At the HSE12s level, the (100) surface of NaLaTiO4 [P4/nmm] (5.6 Å film) shows a computed smallest direct gap of 4.423 eV. At the WC level, the (11-20) surface of Ba2AuN [R-3m] (6.0 Å film) shows an ionization energy of 2.20 eV. At the r²SCAN level, chlorine incorporated on the oxygen sublattice in orthorhombic LaGaOS<sub>2</sub> [Pbcm] (1 in 8) shows a computed widest gap near the Fermi level of 2.230 eV and a computed gap between filled and empty levels of 0.000 eV. Experiment gives undoped LaGaOS2 (Pbcm) a band gap of 3.0 eV (diffuse reflectance). At the EAM (force field) level, triclinic Co<sub>2</sub>NiPd<sub>2</sub>Pt<sub>5</sub>Cu<sub>6</sub> [P1] shows a shear modulus (Hill average) of 51.77 GPa, a Young's modulus (Hill average) of 140.0 GPa, a highest zone-centre vibration of the computed cell of 255.2 cm⁻¹, an energy of mixing from Co2Ni3Pt5Cu6 and Co2Pd3Pt5Cu6 in the P1 structure of 11.09 meV/atom, a Poisson's ratio (Hill average) of 0.352 and a longitudinal speed of sound in a polycrystal of 4.034 km/s. At the r²SCAN level, a neutral Cl vacancy (12-fold site) in EuCl2 [Pnma] (24-atom cell) shows a net spin moment of the cell of 57 μB and a largest spin moment on one atom of 6.648 μB. At the r²SCAN-L level, tetragonal IrRh<sub>5</sub>S<sub>8</sub> [I-4m2] shows a computed gap between filled and empty levels of 0.000 eV. According to r²SCAN, the tetragonal NaTlO<sub>2</sub>(101) surface [I4<sub>1</sub>/amd] (4.3 Å film) has an ionization energy of 4.92 eV. At the PBEsol level, the (010) surface of KNaC2 [Pnma] (8.2 Å film) shows an electron affinity of 1.05 eV. According to LDA, the neutral platinum vacancy (next to 6 Ca and 3 Sn) in trigonal CaPtSn [P31m] (27-atom cell) has a density of states within about 0.4 eV of the Fermi level of 0.504 states/eV per atom. According to MS0, the tetragonal TaVSi(100) surface [P4/nmm] (12.3 Å film) has a density of states within about 0.2 eV of the Fermi level of 0.643 states/eV per atom. At the HSE06 level, cubic BaSrLaFeO<sub>6</sub> [F-43m] (remark: not the ground state) shows a magnetic moment of 0.30 μB per atom. At the r²SCAN+D3(BJ)+SOC level, Ga substituting for Ge in TiIrGe [P-6m2] (1 in 12) shows a density of states within about 0.4 eV of the Fermi level of 0.596 states/eV per atom. At the HSE06 level, neutral tin on the indium site in rhombohedral Ni<sub>3</sub>InSnSe<sub>2</sub> [R-3m] (28-atom cell, from the pure elements) (remark: doubtful: it includes the strain energy of another functional's geometry) shows a formation energy of 0.38 eV. According to PBEsol, tetragonal LiSr<sub>4</sub>Ta<sub>2</sub>NbO<sub>12</sub> [I4/mmm] (remark: doubtful) has a hole mass (harmonic mean over directions) of 1.255 m_e. At the HSE06 level, neutral carbon in an interstitial position in rhombohedral CaAuAl<sub>4</sub>Ge<sub>2</sub> [R-3m] (32-atom cell, from the pure elements) (remark: doubtful: it includes the strain energy of another functional's geometry) shows a formation energy of 3.35 eV. According to r²SCAN, the (010) surface of Sc3RhGaAl2Sn2 [Amm2] (6.0 Å film) has a surface energy of 1.12 J/m².